First-principles data

Formula & Space group & Case & measured & Method & Result \\
\hline
Rb2MgGeTe4 & I-42m & -0.8% (100) biaxial strain & - & DFT (LDA) & calculated minimum vertical band gap 0.849 eV \\
CdHgZn3S5 & R3m & - & - & DFT-HSE06 & calculated minimum vertical band gap 1.859 eV; hole effective mass (harmonic mean over directions) 0.501 mₑ \\
Rb2PdF2I2 & Pmm2 & - & - & DFT-HSE06 & calculated minimum vertical band gap 2.009 eV \\
Ge3SSe2 & C2/c & - & - & DFT-HSE06 & calculated minimum vertical band gap 0.163 eV \\
Th2NAsO & P3m1 & - & - & DFT-HSE06 & calculated minimum vertical band gap 1.713 eV \\
m-LaNbO4 & - & +1.2% (001) biaxial strain & unstrained LaNbO4 (monoclinic fergusonite, C2/c): band gap 4.35 eV (powder, UV-vis diffuse reflectance) & r2SCAN+SOC & calculated minimum vertical band gap 4.532 eV \\
Li2TiO3 & Imm2 & - & - & DFT-PBEsol & calculated minimum vertical band gap 2.732 eV \\
SiGe7 & P-4m2 & - & - & HISS & calculated minimum vertical band gap 1.371 eV \\
CaMg2P2O8 & R-3 & - & - & DFT-HSE06 & calculated minimum vertical band gap 7.409 eV \\
In2Ga4PAs5 & Pmm2 & -2.4% uniaxial strain along [001] & - & TM & calculated minimum vertical band gap 0.540 eV \\
Ba4P2O & Cmce & +1% (001) biaxial strain & - & DFT-PBEsol & calculated minimum vertical band gap 0.875 eV \\
Tl2ZrCl4IBr & Cm & +1.5% (001) biaxial strain & - & DD-r2SCANH & calculated minimum vertical band gap 4.679 eV \\